| Formula | Symmetry | System | Method | Remark | Ionization energy [eV] | measured |
|---|---|---|---|---|---|---|
| AlAs<sub>2</sub>Ga<sub>2</sub>P (010) | Cm | 5.9 Å thick film | r²SCAN | - | 5.52 | - |
| Al<sub>2</sub>In<sub>2</sub>N<sub>3</sub>P (010) | Cm | 5.3 Å thick film | HSE | - | 5.96 | - |
| orthorhombic GeS | Pnma | sheet, 1 layer | GGA-PBEsol | - | 4.99 | GeS (orthorhombic layered, Pnma): ionisation energy = 5.74 eV (XPS) |
| 2H-CSi (10-10) | - | 13.4 Å layer with hydrogen surface passivation | GGA-PBE | - | 4.93 | - |
| MoSe<sub>4</sub>W | - | sheet | HSE | - | 5.61 | - |
| PbSn4Se5 | I4/mmm | (100) surface, 4.3 Å film | GGA-PBE | - | 4.76 | - |
| In3GaAs2Sb2 | Cm | (010) surface, 4.4 Å film | r²SCAN | - | 5.17 | - |
| P | - | Sb substituting for P in a sheet, under +0.8% of biaxial strain in its plane, 12.5% Sb | GGA-PBE | doubtful | 4.69 | - |
| 2H-S<sub>2</sub>Sn | P-3m1 | sheet, 4-layer stack | PBE+D3(BJ) | - | 6.62 | S2Sn (P-3m1): ionisation energy = 6.44 eV (single crystal, 300 K, slight surface contamination, possible band bending, XPS) |
| rhombohedral AgSbTe<sub>2</sub> (11-20) | - | 4.3 Å thick film | GGA-PBE | - | 4.20 | - |
| Tl3AsSe3 | R3m | (11-20) surface, 9.7 Å film | revPBE | - | 4.41 | - |
| As<sub>2</sub>GaIn<sub>4</sub>Sb<sub>3</sub> (010) | Cm | 4.4 Å thick film | r²SCAN | - | 5.12 | - |
| BN | P-6m2 | sheet, 2-layer stack | LDA | doubtful | 6.13 | - |
| MoS<sub>2</sub>Se<sub>2</sub>W | Cm | sheet, 1-layer-thick film | r2SCAN+D3(BJ) | - | 5.69 | - |
| 3R-WS2 | R3m | sheet, 3 layers | r2SCAN+D3(BJ)-ATM | doubtful | 5.42 | WS2 (R3m): ionisation energy = 5.74 eV (film, 1 layer) |
| cubic CsI (110) | - | 16.5 Å thick film | GGA-PBE | - | 4.94 | CsI (Pm-3m): ionisation energy = 6.45 eV (photoelectric threshold) |
| Ge<sub>4</sub>H | - | sheet | HSE | - | 4.65 | - |
| InN<sub>6</sub>Sc<sub>2</sub>Y<sub>3</sub> | - | (010) film, approximately 7 Å in thickness, {110}-oriented in the parent tetragonal frame, lanthanum in place of the outermost yttrium | AM05 | - | 1.55 | - |
| h-MgO (10-10) | P6<sub>3</sub>/mmc | 12.2 Å thick film | GGA-PBE | - | 5.24 | MgO (Fm-3m): ionisation energy = 9.1 eV (UPS) |
| KS<sub>2</sub>Y (11-20) | R-3m | 6.1 Å thick film | r²SCAN | - | 4.46 | - |
| tapiolite FeO<sub>6</sub>Ta<sub>2</sub> (100) | - | 4.8 Å thick film | r²SCAN | - | 5.22 | - |
| Bi<sub>2</sub>GeTe<sub>4</sub> | - | sheet, at an in-plane biaxial strain of +1% | GGA-PBEsol | doubtful | 5.27 | - |
| MgO<sub>2</sub>Sn | - | sheet | GGA-PBE | doubtful | 5.43 | - |
| Br<sub>2</sub>Pb | P-3m1 | sheet, 1-layer-thick film | r²SCAN | - | 7.31 | - |
| BaAg2SnS4 | I222 | (001) surface, 4.2 Å film | PBEsol+D3(BJ) | - | 5.69 | - |
| Bi<sub>2</sub>LaLi<sub>3</sub> | - | (10-10) film, ~12 Å thick, outermost Li replaced by Cu | HSE | doubtful: the step to a band edge, which was taken from another method's bands, may not hold here | 4.61 | - |
| CdMgSSe (11-20) | P3m1 | 10.4 Å thick film | RPBE+D3 | - | 5.86 | - |
| cubic BAs | F-43m | (110) surface, 10.2 Å film | r²SCAN | - | 5.35 | - |
| PtSe<sub>8</sub>Sn<sub>3</sub> | C2/m | sheet, 1-layer-thick film | HSE06@PBE | - | 6.22 | - |
| Cd<sub>6</sub>S<sub>3</sub>Se<sub>2</sub>Te (10-10) | P31m | 13.0 Å thick film | r²SCAN | - | 5.96 | - |
| InSe | R3m | sheet, 2-layer stack | PBE+D3(BJ) | - | 5.64 | - |
| Ga<sub>2</sub>LiNaTe<sub>4</sub> (100) | I-4 | 16.9 Å thick film | GGA-PBEsol | - | 5.35 | - |